First-principles data

* WMo (Cmmm), +1.5% biaxial strain in the (010) plane: LAK average volume per atom 17 A^3/atom
* WSnLi6S8 (P-42m): RPBE average volume per atom 30 A^3/atom
* Ti3C2Ta (P6_3/mmc): r²SCAN average volume per atom 13 A^3/atom
* Pt2LaGeSi (Pmm2): PBE average volume per atom 19 A^3/atom
* NbTaMgO6 (P-42_1m), +1.5% biaxial strain in the (100) plane: SevenNet-l3i5+D3(BJ) (machine-learned potential) average volume per atom 12 A^3/atom
* WO3 (Pm-3m): PBEsol average volume per atom 14 A^3/atom; vs experiment: WO3 (P21/c): volume 13.22 Å³/atom (diffraction)
* B2 AlCo (Pm-3m): PET-OMat-S (machine-learned potential) average volume per atom 12 A^3/atom
* Hg2PCl (R3m): revPBE+D3(BJ) average volume per atom 28 A^3/atom
* Sn2Ge2SSe3 (Pm), +0.8% biaxial strain in the (001) plane: rev-vdW-DF2 average volume per atom 25 A^3/atom
* Mg4S2SeTe (P3m1), -3% biaxial strain in the (0001) plane: PBE average volume per atom 26 A^3/atom
* VSnS4 (P3m1): MACE-MPA-0+D3(BJ) (machine-learned potential) average volume per atom 20 A^3/atom
* NbMoSSe3 (P3m1), -0.5% biaxial strain in the (0001) plane: GFN1-xTB (tight binding) (remark: doubtful: it relaxed to a cell whose proportions differ from the given one's by over 8%) average volume per atom 18 A^3/atom
* NbTaS8 (P422): PBEsol average volume per atom 18 A^3/atom
* Ga4As3P (Cm): GFN1-xTB (tight binding) average volume per atom 24 A^3/atom
* MgH2 (Pnma): r²SCAN average volume per atom 8 A^3/atom; vs experiment: MgH2 (P42/mnm): volume 10.27 Å³/atom (diffraction)
* NiCu3 (Cmmm), at 6 GPa: EAM (force field) average volume per atom 11 A^3/atom
* orthorhombic Ni3Sb, +1% uniaxial strain along [001]: PBE average volume per atom 13 A^3/atom; vs experiment: unstrained Ni3Sb (Pmmn): volume 13.02 Å³/atom (diffraction)
* B2 AuZn (Pm-3m), -1% biaxial strain in the (001) plane: PBEsol average volume per atom 15 A^3/atom; vs experiment: unstrained AuZn (Pm-3m): volume 15.48 Å³/atom (diffraction)
* Ge5Si3 (Cm), -2% uniaxial strain along [010]: AM05 average volume per atom 22 A^3/atom
* Ni3CoSi4 (R3), -1% uniaxial strain along [0001]: LDA average volume per atom 11 A^3/atom
* Cu: SevenNet-l3i5 (machine-learned potential) average volume per atom 12 A^3/atom; vs experiment: volume 11.58 Å³/atom (diffraction)
* TaZnNdPbO6 (F-43m): LAK average volume per atom 13 A^3/atom
* Rh4NiCuS8 (F-43m): MACE-MPA-0 (machine-learned potential) average volume per atom 17 A^3/atom
* ZnMgNBr (R3m), at 1 GPa: PBE+D3(BJ) average volume per atom 15 A^3/atom